Simulation summary

| compound | space group | case | functional | calculated largest gap near EF [eV] | calculated electronic gap between occupied and empty levels [eV] | measured |
|---|---|---|---|---|---|---|
| W2Mo2S7Te | P3m1, #156 | - | HSEsol | 0.413 | 0.413 | - |
| ordered CdSe0.5Te0.5 | R3m, #160 | substitutional sulfur on the selenium site (S_Se), 1 of 7 replaced | r2SCAN | 0.612 | 0.612 | - |
| MgZn3O4 | Pm | neutral O vacancy (site 1 of 4), 32-atom cell | PBE0@PBE | 3.785 | 3.785 | Mg0.25Zn0.75O (alloy, wurtzite, P63mc): band gap = 3.8 eV (film, 300 K, optical absorption) |
| W2Mo2S5Se3 | P3m1, #156 | substitutional antimony on the sulfur site (Sb_S) (site 4 of 5), 1 of 15 replaced | LDA | 0.257 | 0.000 | - |